DFT (r2SCAN) predicts that ordered MgS0.8Te0.2 (space group I-4m2, tetragonal) ((001)-plane biaxial strain: +1%) has a lattice constant a of 4.182 Å, a lattice constant c of 28.27 Å, a density of 2.535 g/cm³, a mean distance to the nearest neighbour of 2.501 Å, a shortest distance from S to its first shell of neighbours of 2.471 Å and a longest distance from S to its first shell of neighbours of 2.486 Å.
DFT (r2SCAN) gives ordered AlP0.2Sb0.8 (space group I-4, tetragonal) a lattice constant a of 9.535 Å, a lattice constant c of 6.036 Å, a density of 3.952 g/cm³, a mean distance to the nearest neighbour of 2.531 Å, a shortest distance from Al to its first shell of neighbours of 2.404 Å and a longest distance from Al to its first shell of neighbours of 2.679 Å.
DFT (r2SCAN) gives Sr2NbO4 (space group I4/mmm, tetragonal) (uniaxial strain ∥ [110]: +1%) a lattice constant a of 4.022 Å, a lattice constant c of 12.66 Å, a density of 5.386 g/cm³, a mean distance to the nearest neighbour of 2.143 Å, a shortest distance from Sr to its first shell of neighbours of 2.417 Å and a longest distance from Sr to its first shell of neighbours of 2.417 Å.
r2SCAN+D3(BJ) gives Sb2Se2Te (space group R3m) (-2% uniaxial strain along [0001]) a lattice constant a of 4.129 Å, a lattice constant c of 28.94 Å, a density of 6.168 g/cm³, a mean distance to the nearest neighbour of 2.903 Å, a shortest distance from Se to its first shell of neighbours of 2.813 Å and a longest distance from Se to its first shell of neighbours of 3.012 Å. In experiments on unstrained Sb2Se2Te (R3m), a = 4.112, c = 29.495 Å (diffraction).
DFT (r2SCAN) gives ZnO (space group I4/m, tetragonal) a lattice constant a of 8.197 Å, a lattice constant c of 3.338 Å, a density of 4.821 g/cm³ and a mean distance to the nearest neighbour of 1.897 Å. In the lab, ZnO (P63mc) shows a density of 5.67 g/cm³ (298 K).
hybrid DFT (HSE06) gives CsKNaSb (space group P-3m1, trigonal) (uniaxial strain ∥ [11-20]: -3%) a lattice constant a of 5.688 Å, a lattice constant c of 12.13 Å, a density of 3.156 g/cm³, a mean distance to the nearest neighbour of 3.480 Å, a shortest distance from Cs to its first shell of neighbours of 3.850 Å and a longest distance from Cs to its first shell of neighbours of 4.527 Å.
DFT (r2SCAN) predicts that SiGe (space group P21) has a lattice constant a of 5.806 Å, a lattice constant b of 6.933 Å, a lattice constant c of 5.821 Å, a density of 4.283 g/cm³, a mean distance to the nearest neighbour of 2.413 Å and a β of the conventional cell of 90.08 °.
DFT (r2SCAN) predicts that hawleyite (CdS) has a lattice constant a of 5.878 Å, a density of 4.726 g/cm³, a mean distance to the nearest neighbour of 2.545 Å, a shortest distance from S to its first shell of neighbours of 2.545 Å and a longest distance from S to its first shell of neighbours of 2.545 Å. In the lab, it shows a = 5.83 Å (zincblende, 300 K) and a density of 4.82 g/cm³ (cubic).
DFT (r2SCAN) predicts that IrRh2 (space group I4/mmm, tetragonal) has a lattice constant a of 2.697 Å, a lattice constant c of 11.46 Å, a density of 15.87 g/cm³ and a mean distance to the nearest neighbour of 2.684 Å.
DFT (r2SCAN) predicts that GaNbO4 (space group F-43m, cubic) has a lattice constant a of 8.431 Å, a density of 2.512 g/cm³ and a mean distance to the nearest neighbour of 1.820 Å.
DFT (PBEsol) gives GaAl2As3 (space group P3m1, trigonal) ((11-20)-plane biaxial strain: +2.4%) a lattice constant a of 4.081 Å, a lattice constant c of 10.08 Å, a density of 4.055 g/cm³, a mean distance to the nearest neighbour of 2.477 Å, a shortest distance from Ga to its first shell of neighbours of 2.480 Å and a longest distance from Ga to its first shell of neighbours of 2.509 Å.
DFT (r2SCAN) predicts that Al2BAs3 (space group I-4m2, tetragonal) ((001)-plane biaxial strain: -1.5%) has a lattice constant a of 3.719 Å, a lattice constant c of 16.76 Å, a density of 4.146 g/cm³, a mean distance to the nearest neighbour of 2.290 Å, a shortest distance from As to its first shell of neighbours of 2.185 Å and a longest distance from As to its first shell of neighbours of 2.411 Å.
DFT (r2SCAN) gives Ni6In2N (space group Fm-3m, cubic) a lattice constant a of 7.531 Å, a density of 9.265 g/cm³ and a mean distance to the nearest neighbour of 2.063 Å.
DFT (r2SCAN) gives ScZn2 (space group P6/mmm) a lattice constant a of 4.306 Å, a lattice constant c of 3.196 Å, a density of 5.686 g/cm³, a mean distance to the nearest neighbour of 2.642 Å and a shortest distance from Zn to another atom of 2.486 Å.
DFT (r2SCAN) gives TiNiSi4 (space group R-3m, rhombohedral) a lattice constant a of 3.655 Å, a lattice constant c of 22.71 Å, a density of 4.149 g/cm³ and a mean distance to the nearest neighbour of 2.354 Å.
hybrid DFT (HSE06) gives ordered Si0.5Sn0.5 (space group P63mc, hexagonal) ((0001)-plane biaxial strain: -2%) a lattice constant a of 4.161 Å, a lattice constant c of 28.02 Å, a density of 4.643 g/cm³, a mean distance to the nearest neighbour of 2.567 Å, a shortest distance from Sn to its first shell of neighbours of 2.567 Å and a longest distance from Sn to its first shell of neighbours of 2.606 Å.
DFT (r2SCAN) gives Mg2Hg2Se3Te (space group P3m1, trigonal) ((0001)-plane biaxial strain: +1%) a lattice constant a of 4.427 Å, a lattice constant c of 14.12 Å, a density of 5.641 g/cm³, a mean distance to the nearest neighbour of 2.642 Å, a shortest distance from Se to its first shell of neighbours of 2.573 Å and a longest distance from Se to its first shell of neighbours of 2.699 Å.
DFT (r2SCAN) predicts that IrRhPt10 (space group I4/mmm, tetragonal) (P = 1.5 GPa) has a lattice constant a of 3.910 Å, a lattice constant c of 23.53 Å, a density of 20.74 g/cm³, a mean distance to the nearest neighbour of 2.740 Å, a shortest distance from Rh to its first shell of neighbours of 2.716 Å and a longest distance from Rh to its first shell of neighbours of 2.765 Å.
DFT (r2SCAN) gives BaBiAsO6 (space group P312, trigonal) a lattice constant a of 5.277 Å, a lattice constant c of 5.786 Å, a density of 6.155 g/cm³ and a mean distance to the nearest neighbour of 1.978 Å.
DFT (r2SCAN) gives Ca2SnO4 (space group Pbam) a lattice constant a of 5.745 Å, a lattice constant b of 9.713 Å, a lattice constant c of 3.266 Å, a density of 4.790 g/cm³, a mean distance to the nearest neighbour of 2.154 Å and a mean distance from Ca to its 7 nearest neighbours of 2.438 Å. Experimentally, it has a = 5.754, b = 9.702, c = 3.266 Å (diffraction, on the paper's own axes).
DFT (r2SCAN) gives Ba2O (space group P4/nmm) a lattice constant a of 5.106 Å, a lattice constant c of 9.601 Å, a density of 3.856 g/cm³ and a mean distance to the nearest neighbour of 2.527 Å.
DFT (r2SCAN) predicts that CuGeNO (space group Pmc21, orthorhombic) has a lattice constant a of 3.065 Å, a lattice constant b of 6.744 Å, a lattice constant c of 5.100 Å, a density of 5.234 g/cm³, a mean distance to the nearest neighbour of 1.807 Å and a mean distance from Cu to its 2 nearest neighbours of 1.885 Å.
DFT (r2SCAN) gives NbIrCuAl (space group F-43m, cubic) a lattice constant a of 6.161 Å, a density of 10.67 g/cm³ and a mean distance to the nearest neighbour of 2.668 Å.
DFT (r2SCAN) predicts that Pt2AuLi3 (space group P4/mmm, tetragonal) (P = 3 GPa) has a lattice constant a of 2.736 Å, a density of 12.48 g/cm³, a mean distance to the nearest neighbour of 2.611 Å and a mean distance from the Li site to its 12 nearest neighbours of 2.675 Å.
DFT (r2SCAN) gives KZn2BO3Br2 (space group R32, rhombohedral) a lattice constant a of 4.967 Å, a lattice constant c of 28.36 Å, a density of 3.194 g/cm³, a mean distance to the nearest neighbour of 1.942 Å and a mean distance from Zn to its 3 nearest neighbours of 1.947 Å. Measurements on KZn2BO3Br2 (R32) find a = 4.962, c = 28.199 Å (293 K, X-ray diffraction).
DFT (r2SCAN) predicts that scheelite-type BaMoO4 (space group I41/a) has a lattice constant a of 5.620 Å, a lattice constant c of 12.73 Å, a density of 4.913 g/cm³, a mean distance to the nearest neighbour of 1.937 Å and a shortest distance from Mo to another atom of 1.776 Å. In experiments on BaMoO4 (I41/a), a = 5.56, c = 12.76 Å (scheelite) and the density is 5.01 g/cm³ (tetragonal, 298 K).
DFT (r2SCAN) gives Si11C (space group P3m1) a lattice constant a of 3.718 Å, a lattice constant c of 18.56 Å, a density of 2.399 g/cm³ and a mean distance to the nearest neighbour of 2.239 Å.
DFT (r2SCAN) gives CrCoPd2 (space group P4/mmm) (remark: doubtful) a lattice constant a of 3.955 Å, a lattice constant c of 3.593 Å and a mean distance from the Pd site to its 12 nearest neighbours of 2.713 Å.
DFT (r2SCAN) gives VRhSb (space group F-43m, cubic) a lattice constant a of 6.046 Å, a density of 8.284 g/cm³, a mean distance to the nearest neighbour of 2.618 Å, a shortest distance from V to its first shell of neighbours of 2.618 Å and a longest distance from V to its first shell of neighbours of 2.618 Å.
DFT (PBEsol) predicts that AlRhPdZn (space group Imm2, orthorhombic) has a lattice constant a of 4.253 Å, a lattice constant b of 4.254 Å, a lattice constant c of 5.941 Å, a density of 9.321 g/cm³, a mean distance to the nearest neighbour of 2.594 Å and a mean distance from Pd to its 8 nearest neighbours of 2.594 Å.
DFT (r2SCAN) predicts that Sn3PbSi2 (space group Imm2, orthorhombic) ((100)-plane biaxial strain: +2.4%) has a lattice constant a of 4.333 Å, a lattice constant b of 4.537 Å, a lattice constant c of 19.34 Å, a density of 5.410 g/cm³, a mean distance to the nearest neighbour of 2.697 Å and a shortest distance from Pb to its first shell of neighbours of 2.737 Å.
r2SCAN+rVV10 gives hexagonal BN (uniaxial strain ∥ [1-100]: +3.6%) a lattice constant a of 2.566 Å, a lattice constant c of 6.454 Å, a density of 2.289 g/cm³, a mean distance to the nearest neighbour of 1.455 Å, a shortest distance from B to its first shell of neighbours of 1.455 Å and a longest distance from B to its first shell of neighbours of 1.488 Å. In the lab, unstrained BN (hexagonal (h-BN), P63/mmc) shows a = 2.504, c = 6.661 Å. In the lab, unstrained BN (hexagonal, P63/mmc) shows a density of 2.3 g/cm³.